Calculations on Li2TaNbO6 [R3] with vdW-DF2 yield a volume of 11.3 Å³/atom.
Calculations on FeTi2S2Se2 [C2/m] with DFT (PBEsol) yield a volume of 15.7 Å³/atom.
Calculations on rocksalt titanium(IV) carbide with DFT (PBE) yield a volume of 10.2 Å³/atom. In the lab, TiC (Fm-3m) shows a volume of 10.13 Å³/atom (diffraction).
Calculations on AlAg [P4/mmm] with EAM (force field) yield a volume of 16.7 Å³/atom. As measured, AlAg (R-3m) has a volume of 17.18 Å³/atom (diffraction).
Calculations on In2GaSe2S [Cm] with SevenNet-l3i5+D3(BJ) (machine-learned potential) yield a volume of 27.2 Å³/atom.
With PW91, we obtain for L10 PdAu a volume of 16.6 Å³/atom.
Calculations on MgO [Fm-3m] with PET-OMAD-S+D3(BJ) (machine-learned potential) yield a volume of 9.1 Å³/atom. In experiments on it, the volume is 9.33 Å³/atom (diffraction).
With DFT-LDA, we obtain for Ba2SnPbS4 [P21] a volume of 27.7 Å³/atom.
Calculations on CsKRb2Zr2F12 [P3m1] with DFT (PBEsol) yield a volume of 17.5 Å³/atom.
Calculations on K2AgAs [Cmcm] with DFT (PBE) yield a volume of 30.9 Å³/atom. Experimentally, K2AgAs (C2221) has a volume of 29.86 Å³/atom (diffraction).
Calculations on SnGe2O6 [C2/c] with SevenNet-0 (machine-learned potential) yield a volume of 13.8 Å³/atom.
With DFT-LDA, we obtain for zincblende SiGe [F-43m] a volume of 20.6 Å³/atom.